* Mg2Pt3Sn2 (space group R3m): r²SCAN (remark: elastically unstable) density ρ 11.2 g/cm^3
* YAu2GaAl (space group P4/nmm): r²SCAN Ga 4p orbital occupancy per atom 2.4, occupied Ga 4p band centre relative to E_F -3.58 eV, Al 3p orbital occupancy per atom 2.5, occupied Al 3p band centre relative to E_F -3.36 eV
* Ag2Ta3TeS6 (space group Amm2): r²SCAN occupied Te 5p band centre relative to E_F -2.80 eV, S 3p orbital occupancy per atom 4.5, occupied S 3p band centre relative to E_F -4.06 eV
* C4H8CuO6 (space group P-1): r²SCAN+rVV10 effective hole mass parallel to b 12 m₀
* MgZrAs2 (space group R-3m): r²SCAN wavelength at the reflectance minimum 500 nm, reflectivity at the dip wavelength 29 %
* EuOI (space group P4/nmm), 151Eu Mössbauer spectroscopy: r²SCAN+rVV10 europium isomer shift referenced to EuF3 0.1 mm/s
* RbNa2InBr6 (space group R3): r²SCAN+rVV10 electron effective mass in the ab plane 0.73 m₀, electron effective mass along the c axis 0.94 m₀
* Pd2Pt9In (space group P4/mmm): r²SCAN avg. Bader charge (Pd) 0.18 e, avg. Bader charge (Pt) -0.17 e, avg. Bader charge (In) 1.17 e
* Sr2AgZn7 (space group P-4m2): r²SCAN avg. Bader charge (Sr) 1.39 e, avg. Bader charge (Ag) -0.55 e, avg. Bader charge (Zn) -0.32 e
* Sc6C2OS3 (space group C2/m): r²SCAN avg. Bader charge (Sc) 1.73 e, avg. Bader charge (C) -2.25 e, avg. Bader charge (O) -1.52 e, avg. Bader charge (S) -1.45 e
* Gd2In (space group P63/mmc): r²SCAN nearest-neighbour bond length d(Gd–In) 3.14 Å, minimum Gd–Gd interatomic distance 3.38 Å
* Ba3Au4Sb4 (space group C2/m): r²SCAN+rVV10 modulus of rigidity 26.2 GPa, E 68.0 GPa, negative ratio of transverse to axial strain 0.30, density ρ 8.81 g/cm^3, inverse volume compressibility 55.8 GPa, elastic anisotropy (universal index) 0.25
* Zr6Bi2As (space group P-62m): r²SCAN bulk modulus B 112 GPa
* PuZrB4 (space group P6/mmm): r²SCAN unscreened Drude plasma energy 3.22 eV, lowest-energy plasmon 18.50 eV, solar energy absorption of an opaque layer 48 %, luminous transmittance of a 10 nm thick film 25 %, mean imaginary part of the interband dielectric function from 800 to 2500 nm 27
* NbVGa2 (space group P4/mmm): r²SCAN real part of the relative permittivity at 633 nm -7.2, Im(ε) at 633 nm 20
* NiCr2TiO6 (space group R3): r²SCAN+U elastic constant C11 366 GPa, elastic constant C12 161 GPa, elastic constant C13 152 GPa, elastic constant C33 327 GPa, elastic constant C44 117 GPa, elastic constant C14 -3.1 GPa
* GaPaSnO6 (space group P-31c): r²SCAN nearest-neighbour bond length d(Ga–O) 1.99 Å, nearest-neighbour bond length d(Sn–O) 2.06 Å, nearest-neighbour bond length d(Pa–O) 2.20 Å
* hexagonal Lu2O3: r²SCAN bulk modulus B 166 GPa [lab value: Lu2O3 (Ia-3): bulk modulus 144 GPa (powder, equation of state)]
* Fe9Ir3B4 (space group Pm): r²SCAN D(E_F) with spin-orbit interaction 0.50 per eV per atom, E_coh with spin-orbit coupling 5.53 eV per atom
* SrAg6Ga4 (space group P-6m2): r²SCAN real part of the relative permittivity at 633 nm -16, Im(ε) at 633 nm 14
* Ca2PtSn (space group P21/m): r²SCAN spectral width of the indefinite-permittivity range 0.00 eV, mean imaginary part of the interband dielectric function from 800 to 2500 nm 25
* Co3Rh2Se8 (space group C2/m): r²SCAN mean Bader basin volume V_Bader of Co 10.6 Å3, mean Bader basin volume V_Bader of Rh 15.0 Å3, mean Bader basin volume V_Bader of Se 22.1 Å3
* Ni4Al (space group I4/m): r²SCAN Ni-3d N(E_F) per eV per Ni atom 0.96, Al-3p N(E_F) per eV per Al atom 0.20
* Cs4As2O5 (space group Cm): r²SCAN+rVV10 electron effective mass at 5° from [101] 0.40 m₀, electron effective mass along b 1.5 m₀, electron effective mass at 11° from [10−1] 1.6 m₀